With optB86b-vdW, we obtain for trigonal TaWMoAs3 [P3m1, no. 156] an average volume per atom of 16.6 A^3/atom.

With LDA, we obtain for NiSi3P4 [I-42m] (+2% biaxial strain in the (001) plane) a theoretical lowest direct bandgap of 0.431 eV.

Calculations on B2 CaCd with PBEsol yield a room-temperature resistivity of 11.0 micro-ohm cm.

Experimentally, BeTe (F-43m) at ambient pressure has a bulk modulus of 66.8 GPa. With LDA, we obtain for BeTe [F-43m] (at 4 GPa) a bulk modulus K of 80 GPa.

As measured, AlP (cubic, F-43m) at ambient pressure has a thermal conductivity of 92 W/(m K). Calculations on zinc-blende AlP [F-43m] (at 6 GPa) with PBEsol yield an average lattice thermal conductivity at room temperature of 88.69 W/m-K and an average lattice thermal conductivity of the isotopically pure crystal at room temperature of 88.69 W/m-K.

As measured, ScCuS2 (P3m1) has a smallest direct gap of 2.3 eV (optical absorption). With B3LYP, we obtain for trigonal ScCuS2 [P3m1, no. 156] a theoretical lowest direct bandgap of 2.834 eV.

With r²SCAN+rVV10, we obtain for tetragonal TiW2 [I4/mmm, no. 139] a D(E) averaged from about 0.2 eV below to about 0.2 eV above EF of 0.932 states/eV per atom and a mean Fermi velocity ⟨vF⟩ of 4.368 10⁵ m/s.

Calculations on HfWN2 [P-6m2] with PBEsol yield an orientation-averaged ρλ product of 43.44 10⁻¹⁶ Ω m², a ρλ figure of merit for basal-plane transport of 31.67 10⁻¹⁶ Ω m², an out-of-plane (c-axis) ρλ product of 169.3 10⁻¹⁶ Ω m², a Poisson's ratio (Hill) of 0.233, a longitudinal acoustic velocity (polycrystalline average) of 6.313 km s⁻¹ and a transverse sound velocity vt of the polycrystalline aggregate of 3.726 km s⁻¹.

With PET-OMAD-S (machine-learned potential), we obtain for OsO2 [P42/mnm] an elastic tensor component C44 of 90.41 GPa and a Poisson's ratio (Hill) of 0.369.

In the lab, unstrained NbC (Fm-3m) shows a zone-centre TO phonon of 17 THz, or 567 cm⁻¹ (zone-centre optical mode, TO and LO not distinguished). With PET-OMAD-S (machine-learned potential), we obtain for cubic NbC (under uniaxial strain of +1.2% in the [110] direction) (remark: without LO-TO splitting) a top zone-centre optical mode of 526 cm^-1.

With RPBE, we obtain for tetragonal GaAl2Sb3 [I-4m2, no. 119] an orientationally averaged effective hole mass (harmonic average) of 0.133 m_0.

Calculations on orthorhombic SiGe3O8 [Immm, no. 71] with rigid-ion Morse (force field) yield an average volume per atom of 9.1 A^3/atom.